DFT results

- Mg2As2O7 (P21/c, #14): r2SCAN meta-GGA average volume per atom 11.3 Å³ per atom; vs expt.: Mg2As2O7 (C2/m): volume 11.77 Å³/atom (diffraction)
- TaAlN2 (01-12) (P3m1, #156): r2SCAN meta-GGA surface energy σ 1.97 J m⁻²
- Al3O4 (C2, #5): r2SCAN meta-GGA E_f -3.03 eV per atom
- Zr2Th (P6/mmm, #191): r2SCAN meta-GGA mass per unit volume 8.51 g/cm3, signed distance to the hull of all other phases (positive above) 122 meV/atom, cohesive energy of the solid 5.65 eV per atom, DOS at the Fermi level 0.83 per eV per atom
- Lu8Zr7N6 (R-3m): r2SCAN meta-GGA bulk modulus 114 GPa
- Hf9Pd4Au (P4/mmm): r2SCAN meta-GGA mass per unit volume 13.64 g/cm3, signed distance to the hull of all other phases (positive above) 19 meV/atom, cohesive energy of the solid 6.01 eV per atom, DOS at the Fermi level 0.67 per eV per atom
- Os4GeSi3 (11-20) (R-3m, #166): r2SCAN meta-GGA vacuum work function 5.00 eV
- LaBa4O5 (I4, #79): r2SCAN meta-GGA bulk modulus 75 GPa
- Ti6ScN9 (R-3, #148): r2SCAN meta-GGA net spin moment 0.00 μB/atom
- TiPbAg3LiO6 (C2, #5): r2SCAN meta-GGA bulk modulus 96 GPa
- YLiF4 (Ia-3d, #230): r2SCAN meta-GGA mass per unit volume 3.78 g/cm3, signed distance to the hull of all other phases (positive above) 122 meV/atom, cohesive energy of the solid 5.47 eV per atom; vs expt.: YLiF4 (I41/a): density 3.98 g/cm³ (single crystal, 300 K)
- GaZn3RbS5 (C2/c, #15): r2SCAN meta-GGA average volume per atom 22.4 Å³ per atom
- Ga3Y14NaS12 (Cm, #8): r2SCAN meta-GGA net spin moment 0.00 μB/atom
- Ni4VZr (100) (F-43m, #216): r2SCAN meta-GGA surface energy σ 2.42 J m⁻²
- Bi4RhNi (110) (P2/m, #10), sites: 2: RPA, on RPBE's structures OH adsorption energy E_ads calculated within the random-phase approximation (RPA) 0.55 eV
- n = 2 Ruddlesden–Popper Ti2Sr3O7: the study of doping limits (r²SCAN, against HSE06's band edges) VBM-referenced Fermi energy at the hole-doping limit 1.29 eV, n-type dopability limit below the conduction-band minimum (CBM) -1.34 eV
- orthorhombic SmF3 (201): r2SCAN meta-GGA surface energy σ 0.85 J m⁻²
- zinc-blende GaN (F-43m): HSE06 hybrid DFT E_f -0.55 eV per atom; vs expt.: GaN (P63mc): formation enthalpy -0.817 eV/atom (standard heat of formation extracted from N2 equilibrium pressure curve, equilibrium N2 pressure)
- lautite (CuAsS) (Pnma, #62), (100) surface plane: r2SCAN meta-GGA surface energy σ 0.46 J m⁻²
- ScIn2O2 (R-3m): r2SCAN meta-GGA E_f -2.18 eV per atom
- ZnCdHgMgTe4 (I-4, #82): HSE06+D3 net spin moment 0.00 μB/atom
- GaInSc6 (10-12) (P-6m2, #187): r2SCAN meta-GGA surface energy σ 1.37 J m⁻²
- cinnabar-type HgTe (11-22): r²SCAN+rVV10 surface energy σ 0.38 J m⁻²
- P2O3 (001) (P-1, #2): r²SCAN+rVV10 surface energy σ 0.11 J m⁻²
- Sc2RbCsO4 (0001) (P-6m2, #187), different surface termination: r²SCAN+rVV10 (remark: may be polar) surface energy σ 2.34 J m⁻²
- ZnLi2Si2Te2Se4 (P1, #1): the study of doping limits (r²SCAN, against HSE06's band edges) VBM-referenced Fermi energy at the hole-doping limit 1.10 eV, n-type dopability limit below the conduction-band minimum (CBM) 1.13 eV, lower of the two doping limits, each measured into the gap from its band edge 1.10 eV
- GaZn2AgS4 (I-42m, #121): evGW0 calculated E_gap 3.05 eV
- AcSBr (101) (Pnma, #62): r²SCAN+rVV10 surface energy σ 0.70 J m⁻²
- Mo2V2O11 (Pmmn, #59): HSE06 hybrid DFT calculated E_gap 2.78 eV
- Sn3SiS8 (C2/m, #12): r²SCAN+rVV10 mass per unit volume 3.87 g/cm3, signed distance to the hull of all other phases (positive above) 31 meV/atom, cohesive energy of the solid 3.87 eV per atom
- PaNiLaBaO6 (011) (Pc, #7): r²SCAN+U (remark: may be polar) surface energy σ 1.22 J m⁻²
- Si3P4 (I-42m, #121), carriers: electrons: a thermal average over PBEsol's bands (fitted to HSE06's) electron conductivity mass m*c from the HSE06 band structure 0.593 m₀